When BeHg3S2Se2 (space group Fmm2) is calculated with vdW-DF-cx, the volume is 23.9 Å³ per atom.

When FrRb2Ag3Bi2 (space group R-3m, #166) is calculated with DFT-PBEsol (remark: doubtful), the total (electronic + ionic) dielectric constant is 14.9.

When LaZrNi2Ge2 (space group P-3m1) is calculated with DFT-PBEsol, the elastic tensor component C33 is 159.5 GPa, the elastic tensor component C44 is 58.83 GPa, the Drude ħω_p (rms average over x, y and z) is 3.318 eV, the in-plane Drude plasma frequency is 3.181 eV, the c-axis Drude plasma frequency is 3.575 eV and the directionally averaged resistivity–mean free path product is 17.17 10⁻¹⁶ Ω m².

When Rh2Cu3 (space group R-3m, #166) (on the lattice of Au2Cu3) is calculated with DFT-r2SCAN, the DOS within ~0.2 eV of E_F is 0.941 states/eV per atom, the spin polarisation of the electronic states near the Fermi level is -67.66 %, the largest single-site spin moment (m_max) is 1.041 μ_B, the Drude ħω_p (rms average over x, y and z) is 4.845 eV, the in-plane Drude plasma frequency is 4.732 eV and the c-axis Drude plasma frequency is 5.062 eV.

We ran DFT-r2SCAN on B2 nickel monoaluminide and found that its volume is 11.7 Å³ per atom. In experiments on it, the volume is 11.96 Å³/atom (diffraction).

When ZrSe3 (zirconium triselenide) (space group P2_1/m, #11) (-3% biaxial strain in the (001) plane) is calculated with SCAN+rVV10, the DOS within ~0.2 eV of E_F is 0.086 states/eV per atom, the strain energy per atom is 18.09 meV atom⁻¹ and the average in-plane stress (σ_xx + σ_yy)/2 (tensile > 0) is -4.091 GPa.

When TaCu (space group P4/nmm, #129) is calculated with MS-PBEl, the volume is 14.9 Å³ per atom.

When CrWMo2Pt8 (space group I4/mmm, #139) is calculated with DFT-r2SCAN, the net magnetization is 0.12 Bohr magnetons per atom.

When Li5CuO4 (space group C2/m) is calculated with HSE12s, the computed VBM–CBM gap is 3.07 eV.

We ran DFT-r2SCAN on Au3Sn6BiSb2 (space group C2/m, #12) and found that its d_min(Sn–first shell) is 2.807 Å and its longest Sn bond length in the first coordination shell is 3.143 Å.

We ran PET-OMAD-S (machine-learned potential) on V3In (space group Pm-3n, #223) and found that its volume is 14.8 Å³ per atom.

When Ca6PtAg (space group Amm2, #38) (+2.25% uniaxial strain along [010], other dimensions held) is calculated with PET-OMAD-S (machine-learned potential) (remark: without LO-TO splitting), the highest optical phonon frequency at Γ is 193 cm⁻¹.

We ran DFT-r2SCAN on LaSeO3F (space group P-1, #2) and found that its total (electronic + ionic) dielectric constant is 8.7.

When BaMgAu (space group P4/nmm) is calculated with DFT-r2SCAN, the c-axis resistivity–mean free path product is 25.14 10⁻¹⁶ Ω m².

When Sr3OS2 (space group P-3m1) is calculated with DFT-PBEsol, the maximum zone-centre vibrational frequency of the computational cell is 329.8 cm⁻¹.

When KAuH2 (space group R-3m, #166) is calculated with DFT-HSE06, the computed direct band gap is 4.202 eV.

When CsKTl2Pb2 (space group P4mm, #99) is calculated with HISS, the lowest optical-branch frequency at the BZ center (negative for an imaginary mode) is 28.84 cm⁻¹.

We ran DFT-PBEsol on Pt2CuAl6 (space group P-3m1, #164) and found that its lowest optical-branch frequency at the BZ center (negative for an imaginary mode) is 70.21 cm⁻¹, its phonon contribution to the basal-plane electrical resistivity at 300 K is 7.142 micro-ohm cm, its e-ph resistivity at 300 K (I ∥ c) is 10.63 micro-ohm cm, its λ is 0.341 and its electron mean free path at 300 K is 13.53 nm.

We ran DFT-HSE06 on NbRh3 (space group Pm-3m) (-1.5% biaxial strain in the (110) plane) (remark: without LO-TO splitting) and found that its highest optical phonon frequency at Γ is 257 cm⁻¹.

We ran PET-OMat-S (machine-learned potential) on HfZr4VN6 (space group P3m1, #156) (remark: not the ground state) and found that its lowest optical-branch frequency at the BZ center (negative for an imaginary mode) is 79.02 cm⁻¹.

When antifluorite dirubidium oxide is calculated with DFT-HSE06, the computed VBM–CBM gap is 2.79 eV.

We ran DFT-r2SCAN on Ca2Si (dicalcium silicide) (space group Fm-3m, #225) (+4.5% uniaxial strain along [001]) and found that its volume is 31.7 Å³ per atom.

When wolframite-type nickel(II) molybdate (space group P2/c, #13) (+2% biaxial strain in the (010) plane) is calculated with MACE-MPA-0 (machine-learned potential) (remark: not the ground state), the volume is 11.4 Å³ per atom.

When MgRu2Al3 (space group P4/mmm, #123) is calculated with DFT-HSE06, the computed VBM–CBM gap is 0.00 eV.